At the r²SCAN level, a (010)-cut slab of Cs4RuO4 (around 13 Å in thickness, indices relative to the ordered structure's axes) shows an ionization potential of 3.03 eV.

At the PET-OMat-S (machine-learned potential) level, a Co dopant on a Cu site in Y4RuCu2Zn (R-3m) (substituted fraction x = 1/8) shows a substitutional energy of 0.31 eV.

According to BEEF-vdW, a Fe dopant on a Mo site in V3W3Mo (P-1) (substituted fraction x = 1/4) has an electronic density of states near the Fermi level (within about 0.4 eV) of 0.714 states/eV per atom.

According to optPBE-vdW, Pt4CuGa (100) (C2/m) (22.0 Å thick) (remark: doubtful: it includes the strain energy of another functional's geometry) has a surface energy σ of 1.69 J m⁻².

At the WC level, the (110) surface of Zr3Mn2Zn (P4/mmm) (6.8 Å film) shows a calculated band-gap energy of 0.00 eV.

According to MACE-MPA-0 (machine-learned potential), Ga substituting for Zn (site 3 of 4) in Cd4Zn4S7Se (P3m1) (1 in 12) has a substitutional energy of 0.59 eV.

At the MS2 level, cubic perovskite SrFeO3 shows an average volume per atom of 11.1 A^3/atom.

According to PBEsol, Ag2Cu7Al3 (Imm2) has an enthalpy of formation of -0.14 eV/atom.

According to HSE06, RbLiSe (100) (P4/nmm) (6.8 Å thick) has a CBM depth below vacuum of 1.90 eV.

According to PBEsol, CoPt2Ni3 (Cm) has a longitudinal wave velocity of the polycrystalline aggregate of 5.267 km s⁻¹, a shear sound speed (polycrystalline) of 2.808 km s⁻¹ and a Debye temperature from elastic constants of 405.7 K.

At the HISS level, a (100)-cut slab of Pt2Al (thickness ≈ 11 Å, Pd substituted for the outermost Pt) shows a WF of 4.40 eV.

According to HSEsol, a sheet of W2SnTe4Se2 has a calculated band-gap energy of 0.00 eV.

As measured, undoped ZnSnO3 (R-3) has an optical gap of 3.7 eV (at an unstated temperature, by optical absorption). According to r2SCAN+D3(BJ)-ATM, neutral F in an interstitial position in ZnSnO3 (R32) (40 atoms per supercell) has a calculated widest band gap in the vicinity of the Fermi level of 1.826 eV and a calculated highest occupied to lowest unoccupied eigenvalue gap of 0.000 eV.

At the v2-sregTM level, Rb2MgFeH6 (11-20) (P-3m1) (9.0 Å thick) shows a calculated band-gap energy of 0.65 eV.

At the r²SCAN level, a neutral vacant N site (site 4 of 7) in YSc3Al3N7 (Cm) (42 atoms per supercell) shows an average outward movement of the atoms coordinating the defect site of 0.067 angstrom and a maximum host-atom displacement Δr_max of 0.114 angstrom.

According to PET-MAD-S 1.6 (machine-learned potential), a neutral Br-on-I antisite in Cu2HgBr3I (P1) (35-atom cell, from the pure elements) has a formation enthalpy of -0.18 eV.

At the HSE06 level, a neutral vacant Mg site in BaMg2MnSe4 (Cmcm) (32 atoms per supercell) (remark: doubtful: the moment doesn't fit the electron count, so bands are partly filled on this k-mesh) shows a calculated widest band gap in the vicinity of the Fermi level of 2.012 eV, a calculated highest occupied to lowest unoccupied eigenvalue gap of 0.000 eV, a cell spin magnetic moment of 0.750 μB and a maximum local spin moment of 4.364 μB.

According to PBEsol, Ru2IrRhCo5Pt (Cm) has a ρ of 13.35 g/cm³, a mean nearest-neighbour distance of 2.546 angstrom, a unit-cell parameter a of 8.421 angstrom, a cell length b of 2.611 angstrom, a lattice constant c of 11.38 angstrom and a lattice angle β of the conventional cell of 101.1 °.

According to N12, a Cd dopant on an Al site in MgTi2Ir2Co2Al (P-4m2) (substituted fraction x = 1/4) (remark: doubtful: it includes the strain energy of another functional's geometry) has a substitutional energy of 2.31 eV.

At the MACE-MPA-0 (machine-learned potential) level, a Ni dopant on a Mn site (site 1 of 2) in Ti3Mn2 (P4/mmm) (substituted fraction x = 1/16) shows a substitutional energy of -0.42 eV.

According to rev-vdW-DF2, a (110)-cut slab of Sr2Ir (thickness ≈ 8 Å, Rh substituted for the outermost Ir) has an electronic density of states near the Fermi level (within about 0.2 eV) of 0.888 states/eV per atom.

According to AM05, AuAg4Zn4 (110) (I4/mmm) (18.6 Å thick) has an electronic density of states near the Fermi level (within about 0.2 eV) of 0.288 states/eV per atom.

At the r²SCAN level, a neutral In-on-As antisite (site 1 of 3) in In5Al2PAs6 (I-4m2) (28-atom cell) shows an average outward movement of the atoms coordinating the defect site of 0.148 angstrom and a maximum host-atom displacement Δr_max of 0.211 angstrom.

According to r²SCAN, MgZn6O7 (R3m) has an enthalpy of formation of -1.80 eV/atom.